Hf₂Mn₃Ir (R-3m), -1% isotropic strain within the (11-20) plane; DFT (r2SCAN) (remark: not the ground state); lowest zone-center optical phonon frequency (negative if imaginary): 101.6 cm-1
Zn5S4Te (R3m), at 3 GPa; rev-vdW-DF2; calculated bandgap: 0.2 eV
RhNi₂Zn₃ (P4/mmm); DFT (r2SCAN) (remark: without LO-TO splitting); ω_max(Γ): 242 cm-1
CuPd₂In (Fm-3m); optB88-vdW; average DOS within approximately ±0.2 eV of the Fermi level: 0.405 states/eV per atom; mean magnitude of the group velocity on the Fermi surface: 8.231 10⁵ m/s
BeAg₂GeTe₄ (I-42m); DFT (PBEsol); formation energy per atom: -0.1 eV/atom
MgZn3Si2O8 (Cm); DFT (r2SCAN); atomic volume: 9 Å^3/atom
MgAg₂GeS₄ (I-42m); r²SCANh; calculated bandgap: 2.0 eV
gamma′-trinickel aluminide (Pm-3m), +3.6% biaxial strain parallel to (110), zero out-of-plane strain; WC (remark: doubtful: the smearing may have much effect on the result); degree of spin polarisation around EF: -41.86 %; max. atomic spin moment ms: 0.259 μB [measured: unstrained Ni3Al (cubic Cu3Au type (L1_2), Pm-3m): ordered moment = 0.075 μB (for Ni, magnetisation)]
Ti₃Ru₄Al (R-3m); OFR2 (remark: doubtful: it includes the strain energy of another functional's geometry); formation energy per atom: -0.8 eV/atom
Zn₂Al₃InO₈ (R-3m); r²SCAN+D4; static dielectric constant ε0: 10
Pb4S2SeTe (I-4m2); DFT (PBEsol); formation energy per atom: -0.5 eV/atom
Bi₂Si₂O₇ (C2/m), external pressure of 3 GPa; optB88-vdW; atomic volume: 14 Å^3/atom
In2Bi3SbTe2 (P1); DFT (PBEsol); formation energy per atom: -0.1 eV/atom
Pb₃MgS₃Se (R3m); PET-MAD-S 1.6 (machine-learned potential); elastic modulus C44: 40.24 GPa; polycrystalline Poisson's ratio ν (Hill average): 0.294; longitudinal sound velocity vl (polycrystalline): 3.738 km s⁻¹; polycrystalline transverse sound velocity: 2.020 km s⁻¹; Debye characteristic temperature from elastic data: 229.4 K
Rh₃Sn (I4/mmm), -3% biaxial strain parallel to (100), zero out-of-plane strain; r²SCAN+SOC; average DOS within approximately ±0.2 eV of the Fermi level: 1.194 states/eV per atom; mean magnitude of the group velocity on the Fermi surface: 2.135 10⁵ m/s
HfSi3C4 (P-4m2); DFT (PBEsol) (remark: without LO-TO splitting); ω_max(Γ): 844 cm-1